DFT results

## AgInSn (No. 160), (11-20) surface plane, 6.7 Å thin film
r2SCAN+SOC results
remark: doubtful: it includes the strain energy of another functional's geometry
γ_surf: 0.31 J/m^2

## HfVO4 (No. 14), (001) surface plane, 4.9 Å thin film
vdW-DF results
ionization potential (IP): 5.54 eV

## Nb3Ge2 (No. 127)
r2SCAN meta-GGA results
a-axis length: 6.851 Å
cell parameter along the c axis: 3.564 Å
density ρ: 8.416 g/cm^3
average nearest-neighbor distance: 2.613 Å
shortest interatomic contact: 2.572 Å

## beta-Sr2GeN2, (110) surface plane, 4.8 Å thin film
GGA-PBEsol results
γ_surf: 0.71 J/m^2

## KBiSSe (R3m), (11-20) surface, 10.4 Å film
r2SCAN meta-GGA results
ionization potential (IP): 4.66 eV

## AuAgIn (I4mm), (110) surface, 10.1 Å film
HISS+SOC results
work function φ: 4.56 eV

## Ca2B2SiO7 (P-421m), (100) surface, 3.5 Å film
GW (G₀W₀@r2SCAN) results
remark: doubtful
calculated electronic band gap: 7.41 eV

## K2PbSnAs2 (No. 156), (11-20) surface plane, 4.2 Å thin film
HSE06 hybrid DFT results
electron affinity χ: 2.36 eV

## La6Rh2CoPt (No. 146)
r2SCAN meta-GGA results
near-Fermi-level density of states (DOS, window half-width ≈ 0.4 eV): 0.696 states/eV per atom

## Zr2N2O (No. 12), (100) surface plane, 15.6 Å thin film
HSE06 hybrid DFT results
ionization potential (IP): 4.31 eV

## AgSbS2 (No. 62), (100) surface plane, 6.2 Å thin film
PET-OMAD-S (machine-learned potential) results
γ_surf: 0.35 J/m^2

## CaRuZn (No. 12), La at the Ca position, substituted fraction x = 1/12
HSE06 hybrid DFT results
near-Fermi-level density of states (DOS, window half-width ≈ 0.4 eV): 0.463 states/eV per atom

## Ta4NiP (No. 124), (101) surface plane, 7.6 Å thin film
r2SCAN meta-GGA results
γ_surf: 2.65 J/m^2

## Y3Ni2CuAl3, (10-10) thin film, ca. 12 Å thick, in the ordered crystal's own setting
HSE06 hybrid DFT results
work function φ: 2.97 eV

## Mg3SeTe2 (No. 9), (010) surface plane, 20.0 Å thin film
GGA-PBEsol results
electron affinity χ: 3.50 eV

## CaCuAs (No. 187), neutral interstitial O atom, 24-atom host supercell, chemical potentials taken from the elemental phases
HSE06 hybrid DFT results
remark: doubtful: it includes the strain energy of another functional's geometry
energy of formation: -2.23 eV

## Ti2TaNbN4 (No. 139)
GGA-PBEsol results
cell volume per atom: 9.9 A^3/atom

## Cu3NiTeSe3 (No. 160)
r2SCAN meta-GGA results
shear sound speed (polycrystalline): 1.493 km s⁻¹
Debye characteristic temperature from elastic data: 179.6 K

## Fe2PtNi (No. 139), (100) surface plane, 7.3 Å thin film
GGA-PBEsol results
γ_surf: 2.66 J/m^2

## Zr3Co2Ag (No. 123)
MS2 results
remark: doubtful: the cells may be in different spin or electronic states, so their differences needn't come from the stated change
near-Fermi-level density of states (DOS, window half-width ≈ 0.4 eV): 1.173 states/eV per atom

## Cu7Al3 (C2/m), (100) surface, 6.4 Å film
r2SCAN+D4 results
work function φ: 4.46 eV

## Ba3Cu6SiGe2 (No. 12)
PBEsol+D3(BJ) results
remark: doubtful: it includes the strain energy of another functional's geometry
mixing energy relative to BaCu2Si and BaCu2Ge in the R-3m structure: 0.388 meV atom⁻¹

## K8Na3Tl13 (No. 166), neutral K interstitial, 24-atom host supercell, chemical potentials taken from the elemental phases
DFT-LDA results
remark: doubtful: it includes the strain energy of another functional's geometry
energy of formation: 0.45 eV

## AgAu3Sn (C2/c), (010) surface, 14.8 Å film
GGA-PBEsol results
average nearest-neighbor distance: 2.843 Å
film thickness measured between the outermost atomic centers: 13.05 Å
shortest interatomic contact: 2.759 Å

## K2CdSnS4 (I-4)
GGA-PBEsol results
E_f: -0.87 eV/atom

## Fe3Si4 (No. 12), (010) surface plane, 9.0 Å thin film
HSE06 hybrid DFT results
near-Fermi-level density of states (DOS, window half-width ≈ 0.2 eV): 0.281 states/eV per atom
spin polarization near the Fermi level: -5.64 %
largest on-site spin moment: 2.856 μB

## Sc2NiAl4Si2 (No. 139), (101) surface plane, 7.8 Å thin film
vdW-DF3-opt2 results
near-Fermi-level density of states (DOS, window half-width ≈ 0.2 eV): 0.529 states/eV per atom

## Mg5Rh6P (No. 12), Fe at the Rh position (13-fold site), substituted fraction x = 1/12
PET-OMat-S (machine-learned potential) results
substitutional energy: 1.25 eV

## stannite Cu2HgGeS4 (No. 121)
r2SCAN meta-GGA results
cell volume per atom: 19.9 A^3/atom
expt.: volume = 19.84 Å³/atom (diffraction)

## LaY2ScIn4 (No. 166), neutral Sc-site vacancy, supercell size: 32 atoms
OFR2 results
near-Fermi-level density of states (DOS, window half-width ≈ 0.4 eV): 0.685 states/eV per atom

## Ba3Ta4O12 (No. 229), Bi at the Ta position, substituted fraction x = 1/8
HSE06 hybrid DFT results
substitutional energy: 5.13 eV

## Fr4RbBr5 (Immm)
r2SCAN+rVV10 results
E_f: -2.10 eV/atom